Computed values

According to TASK, YWO₄ (yttrium tungsten oxide) in Cmmm, orthorhombic (ε_biax = +1.5% in the (010) plane) has a density of states within about 0.2 eV of the Fermi level of 0.404 states/eV per atom.

In experiments on MgGeO3 (Pbca), the optical gap is 5.68 eV (polycrystal, 295 K, diffuse reflectance). According to DFT-HSE06, magnesium metagermanate in P4mm, tetragonal has a calculated band gap of 3.40 eV.

When unstrained C2H8FN4O4P (Cc) is measured, the volume is 9.40 Å³/atom (120 K, diffraction). At the HSE06+D3 level, C₂H₈FN₄O₄P in Cc, monoclinic (uniaxial [001] strain of -1.5%) shows a volume of 9.2 Å³ per atom.

At the DFT-r2SCAN level, Ca2V2Ni11Pd in I4/mmm shows a density of 7.697 g/cm³, a mean distance to the nearest neighbour of 2.497 Å, a lattice constant a of 5.250 Å, a lattice constant c of 14.62 Å and a mean distance from the V site to its 12 nearest neighbours of 2.528 Å.

At the DFT-HSE06 level, MgK2SiSe4 in I-42m shows a calculated band gap of 2.10 eV.

According to DFT-r2SCAN, ordered Hg₀.₄Cd₀.₆Te in R3m, rhombohedral has a lattice constant a of 4.648 Å, a lattice constant c of 56.79 Å, a density of 6.452 g/cm³ and a mean distance to the nearest neighbour of 2.843 Å.

According to DFT (LDA), Ge₄SSe₂Te in R3m, rhombohedral (remark: doubtful: it relaxed to a cell whose proportions differ from the given one's by over 8%) has a hole mass (harmonic mean over directions) of 0.162 m_e.

At the DFT-HSE06 level, CoNaCs₂C₆N₆ in Fm3̄m, cubic (ε_biax = +1.2% in the (001) plane) shows a calculated smallest direct gap of 6.821 eV, an energy relative to the unstrained cell of 1.075 meV/atom and a mean in-plane stress, positive in tension of 0.607 GPa.

According to DFT-PBEsol, In7P3AsSb3 in Imm2 has a calculated band gap of 0.00 eV.

According to vdW-DF-cx, CoNiAl intermetallic in P3m1, trigonal has a net magnetic moment of 0.57 μB per atom.

At the BEEF-vdW level, TaNb5C3Te6 in Cm shows a formation energy of -0.51 eV per atom.

At the DFT-r2SCAN level, C₁₈H₁₀Cl₂O₂S₂ in P1̄, triclinic (remark: doubtful) shows a mean electron effective mass of 5.63 electron masses.

At the DFT-r2SCAN level, Mn₂Pt₃Au₃ intermetallic in Pmmm, orthorhombic shows a density of states within about 0.2 eV of the Fermi level of 0.244 states/eV per atom, a spin polarisation near the Fermi level of 46.58 %, a shear modulus (Hill average) of 64.25 GPa, a Young's modulus (Hill average) of 172.6 GPa, a largest spin moment on one atom of 4.324 μB and a Poisson's ratio (Hill average) of 0.343.

In the lab, unstrained LaCuO3 (trigonal, R-3c) shows a = 5.499, c = 13.217 Å. At the DFT-r2SCAN level, LaCuO₃ (lanthanum copper oxide) in R3̄c, rhombohedral (uniaxial [112̄0] strain of +2%) shows a lattice constant a of 5.459 Å, a lattice constant c of 13.19 Å, a density of 7.207 g/cm³, a mean distance to the nearest neighbour of 2.051 Å, a shortest distance from La to its first shell of neighbours of 2.454 Å and a longest distance from La to its first shell of neighbours of 2.878 Å.

According to PBEsol+DMFT, Mg3MnO4 in Pmmm has a largest lasting moment of a d shell in the paramagnet of 4.828 μB and a largest instantaneous moment of a d shell of 4.845 μB.

According to DFT-r2SCAN, barium tetragermanate in P321, trigonal (ε_biax = +0.8% in the (112̄0) plane) has a strain normal to the (11-20) plane of -0.670 %.

At the RPA@r2SCAN level, NbNi₃ intermetallic in P6₃/mmc, hexagonal shows an energy relative to the I4/mmm structure of -2.93 meV/atom.

According to SevenNet-0 (machine-learned potential), Sr₂RhFeGe₂ (strontium rhodium iron germanide) in P4̄m2, tetragonal has a bulk modulus of 39 GPa.

At the MACE-MPA-0 (machine-learned potential) level, YLuSc2O6 in P-3m1 shows a shear modulus (Hill average) of 65.00 GPa, a Young's modulus (Hill average) of 169.7 GPa, an elastic constant C11 of 225.9 GPa, an elastic constant C12 of 115.7 GPa, an elastic constant C13 of 103.4 GPa and an elastic constant C33 of 212.4 GPa.

According to rVV10, C₃H₇PO₂ in P1̄, triclinic has a volume of 10.1 Å³ per atom.

At the PET-OMat-S (machine-learned potential) level, YAgCuIn intermetallic in F4̄3m, cubic shows a bulk modulus of 77 GPa.

According to DFT-PBEsol, lanthanum cuprate in Cmce, orthorhombic (ε_biax = -1.5% in the (001) plane) has a density of states within about 0.4 eV of the Fermi level of 0.165 states/eV per atom, an energy relative to the unstrained cell of 4.379 meV/atom and a mean in-plane stress, positive in tension of -3.322 GPa.

At the optB88-vdW level, sodium hexachloropalladate(IV) in R3̄, rhombohedral shows a formation energy of -1.27 eV per atom.

At the DFT-HSE06 level, Sc₂CoGa intermetallic in P4/mmm, tetragonal shows a calculated band gap of 0.00 eV.